crystal; symmetry; system; experimental value; theory; remark; calculated band gap [eV]
Sc4Hf2TlIn; P4/mmm; 1:1 superlattice; -; HSE06; -; 0.00
Sc8FeRuCo2; P422; 1:1 superlattice; -; HSE06; -; 0.00
L12 TiPd3; Pm-3m; -; -; r²SCAN+SOC; -; 0.00
D022 TaAl3; I4/mmm; -; band gap = 0 eV (metallic, no gap); rSCAN; -; 0.00
La2NiPtGe4; Amm2; 1:1 superlattice; -; optB86b-vdW; -; 0.00
Zr2Mn2GaGeC2; P3m1; 2:2 superlattice; -; MS1; -; 0.00
ordered GaTe0.25Se0.25S0.5; P3m1; 1:1 superlattice; -; vdW-DF-cx; -; 0.45
LaNi; P6_3/mmc; -; LaNi (Cmcm): band gap = 0 eV (a metal, no gap); HSE06; -; 0.00
Li2Au2SeS; Amm2; 1 + 1 superlattice; -; PBEsol; -; 0.84
MgZnC; R-3m; 2:2 superlattice; -; GW (G0W0 from HSE06); -; 1.09
Li2Nb2FeRuPb2; P-4m2; 2:2 superlattice; -; HSE06; -; 1.23
ordered Ba0.5Ca0.5Au3Ga; P4mm; 1:1 superlattice; -; AM05; -; 0.00
ordered GeIn0.5Ga0.5BiSe; P3m1; 2:2 superlattice; -; B3LYP; doubtful: the result may owe much to the strain of another method's geometry; 1.01
Sc3Ru2Co; P4/mmm; -; -; HSE06; -; 0.00
BaMgSbH; P4/nmm; -; -; SOGGA; -; 0.49
GeS2; I-42d; -; GeS2 (amorphous): optical gap = 3.2 eV (298 K, approximate); r²SCAN; -; 2.96
Ba2Sr2AgAuO4F2; Cm; 2:2 superlattice; -; HSE06; -; 3.81
Sb2SSe2; -; sheet, two layers, turned 180°, Se over S; -; HSE03; -; 0.63
ZnGeP2; R3m; -; ZnGeP2 (I-42d): band gap = 2.0 eV (single crystal, absorption edge and electroreflectance); HSE06; -; 0.00
LiAgP2; Cc; -; -; PBEsol; doubtful: the gap is so narrow that the bands may be crossed or inverted; 0.02
Y2SeSF2; P2/c; 2:2 superlattice; -; HSE06; -; 3.63
ordered In0.5Ga0.5VO4; P-1; 2:2 superlattice; -; mBJ; -; 2.65
Os2MnCoSn8; P422; 1:1 superlattice; -; PBEsol; -; 0.00
NbGeO4; P-42_1m; 2:2 superlattice; -; LDA (VWN); -; 0.00
CoIn2; I4/mcm; -; -; PBEsol; -; 0.00
4H-GeC; -; -; -; SCAN+rVV10; -; 2.38
YSiGe; P6/mmm; 1 + 1 superlattice; -; r²SCAN+D3(BJ)+SOC; -; 0.00
TaSi2; I4/mmm; -; TaSi2 (P6422): band gap = 0 eV (a metal, no gap); LAK; -; 0.00
Li2Au2Ni; Pmmn; 2:2 superlattice; -; PBEsol; -; 0.00
MgZnC2N4; R-3m; 2 + 2 superlattice; -; SCAN; -; 3.06
MgAgAs; P4/nmm; -; -; HSE06; -; 0.00
CsSbTe2; R3m; -; -; rMS-RPBEl; -; 0.64